Calculated properties

HgGa4Sb4Te in R3m (uniaxial [11-20] strain of -2%) was studied in B3PW91 (remark: doubtful: differences from other cells or methods may come from unequal k-meshes, smearings or other settings), where its theoretical bandgap equals 0.73 eV.
Within DSH, MgZn2O3 in Cmc21 is found to have a theoretical bandgap of 4.91 eV. In the lab, MgZn2O3 (alloy, P63mc) shows a band gap of 3.99 eV (film, optical transmission).
Within HSE12, C11b MoGe2 (applied [001]–[100] shear of +1.5%) is found to have a theoretical bandgap of 0.00 eV. When unstrained MoGe2 (phase not stated) is measured, the band gap is 0 eV (metallic, no gap).
Within HSE06 hybrid DFT, Ru4Al9In3 in P2/m is found to have a theoretical bandgap of 0.00 eV.